Calculated properties

Measurements on unstrained GeO2 (rutile, P42/mnm) find a band gap of 4.6 eV (single crystal, spectroscopic ellipsometry). At the GGA-PBEsol level, GeO2 [C2/c, No. 15] (+1.6% (001) biaxial strain, out-of-plane dimension fixed) shows a calculated minimum direct energy gap of 3.292 eV.

When CdCl2 (R-3m) is measured, the band gap is 6.4 eV (single crystal, near-normal-incidence reflectance). At the HSE06@PBE level, CdCl2 [Fm-3m, No. 225] shows a calculated minimum direct energy gap of 3.754 eV.